Computed values

| crystal | space group | case | functional | remark | maximum zone-center phonon frequency (no LO-TO splitting) [cm^-1] | measured |
|---|---|---|---|---|---|---|
| tetragonal bismuthyl bromide | P4/nmm | uniaxial [100] strain of +0.75% | MACE-MPA-0+D3(BJ) (machine-learned potential) | without LO-TO splitting | 470 | - |
| Sr2AgO6I | Fm-3m | - | MACE-MPA-0 (machine-learned potential) | without LO-TO splitting | 628 | - |
| Mo4AlCP2 | P-3m1 | - | SevenNet-0 (machine-learned potential) | without LO-TO splitting | 586 | - |
| AlGaN2 | R-3m | - | r2SCAN | without LO-TO splitting | 715 | - |
| CdHgSeTe | P3m1 | - | PBE | without LO-TO splitting | 149 | - |
| zirconium germanate (ZrGeO4) | P-421m | - | rigid-ion Morse (force field) | without LO-TO splitting | 990 | ZrGeO4 (I41/a): highest zone-centre phonon 802 cm⁻¹ (powder, Raman spectroscopy) |
| ZrSnO4 | Cmmm | - | PBEsol | without LO-TO splitting | 745 | - |
| nickel disilicide (NiSi2) | Fm-3m | uniaxial [111] strain of -1% | LDA | without LO-TO splitting | 352 | - |
| half-Heusler ZrNiSn | F-43m | +2% biaxial strain in the (001) plane | PET-MAD-S 1.6 (machine-learned potential) | without LO-TO splitting | 213 | - |
| B2 CoFe | Pm-3m | -1.2% biaxial strain in the (001) plane | PET-OMat-S (machine-learned potential) | without LO-TO splitting | 244 | - |
| Cd3Hf2SnO9 | P3m1 | - | MACE-MPA-0 (machine-learned potential) | without LO-TO splitting | 811 | - |
| Sn3Ge3Pb4 | Imm2 | - | PET-OMat-S (machine-learned potential) | without LO-TO splitting | 203 | - |
| B2 YZn | Pm-3m | - | r2SCAN | without LO-TO splitting | 148 | - |
| spinel Y2CdS4 | - | +3% biaxial strain in (001), no Poisson relaxation | r2SCAN | without LO-TO splitting | 307 | - |
| indium monotelluride (InTe) | P-6m2 | +1.5% biaxial strain parallel to (0001) | PBE+D4 | without LO-TO splitting | 197 | - |
| Pt2Si3 | P63/mmc | -2.25% biaxial strain in the (0001) plane | MACE-MPA-0 (machine-learned potential) | without LO-TO splitting | 348 | - |
| ZrHf3O8 | C222 | - | PBE | without LO-TO splitting | 783 | - |
| In2BPSb2 | P3m1 | - | PBE | without LO-TO splitting | 496 | - |
| CrFeCo2P2 | P-62m | - | PET-OMat-S (machine-learned potential) | without LO-TO splitting | 439 | - |
| GeSSe | P3m1 | - | PET-OMat-S+D3(BJ) (machine-learned potential) | without LO-TO splitting | 348 | - |
| TaNbN2 | Imm2 | - | PBEsol | without LO-TO splitting | 595 | - |
| Ge2SSe | R-3m | - | PBE | without LO-TO splitting | 193 | - |
| TaW | Cmmm | uniaxial [100] strain of +3% | r2SCAN | without LO-TO splitting | 188 | - |
| L12 ScPt3 | - | - | CHGNet 0.3.0 (machine-learned potential) | without LO-TO splitting | 183 | - |
| GaTe | - | sheet | LDA | without LO-TO splitting | 292 | - |
| Ta3Nb4P7 | C2/m | - | MACE-MPA-0 (machine-learned potential) | without LO-TO splitting | 394 | - |
| KNaTa2Se6 | P4/mmm | - | SevenNet-l3i5 (machine-learned potential) | without LO-TO splitting | 233 | - |
| FeV2NbO8 | C2/m | - | PET-OMat-S (machine-learned potential) | not the ground state; without LO-TO splitting | 781 | - |
| RuAsP | Pmn21 | uniaxial [001] strain of -1.5% | PET-MAD-S 1.6+D3(BJ) (machine-learned potential) | without LO-TO splitting | 448 | - |
| InYSc2N4 | Pmm2 | - | PET-OMAD-S (machine-learned potential) | without LO-TO splitting | 608 | - |
| CdHgSTe | P3m1 | +1% biaxial strain in the (0001) plane | PET-OMat-S (machine-learned potential) | without LO-TO splitting | 239 | - |
| VTaO4 | P-4m2 | - | PBEsol | without LO-TO splitting | 692 | - |